HfNH in No. 216 / MN15 / volume 10 Å³ per atom
Co2WSi2 in No. 69 / HSE06 / volume 12 Å³ per atom
cadmium monosulfide in No. 160 / r2SCAN / volume 25 Å³ per atom [measured: CdS (F-43m): volume = 24.81 Å³/atom (diffraction)]
Al2B3As3Sb2 in No. 44, at 16 gigapascals / r2SCAN (remark: doubtful: the k-mesh, or the interpolation on it, may be too coarse) / volume 17 Å³ per atom
B2Al4P5As in No. 156, biaxially strained by +0.75% in the (0001) plane / PBEsol / volume 18 Å³ per atom
Li2HfZnIn2 in No. 107 / PET-OMAD-S (machine-learned potential) / volume 18 Å³ per atom
Mg2CdZnO4 in No. 111 / PBEsol+U / volume 13 Å³ per atom
rutile hafnium(IV) oxide / TM / volume 12 Å³ per atom [measured: HfO2 (P21/c): volume = 11.53 Å³/atom (diffraction)]
Ti2Pt in I4/mmm / HSE06 / volume 16 Å³ per atom
BaGa2O4 in P21 / PBEsol / volume 16 Å³ per atom
La2SeF2Cl2 in R-3m, +1.2% uniaxial strain along [1-100] / LDA / volume 21 Å³ per atom
Ba2ZrSnO6 in No. 148 / rigid-ion Morse (force field) / volume 14 Å³ per atom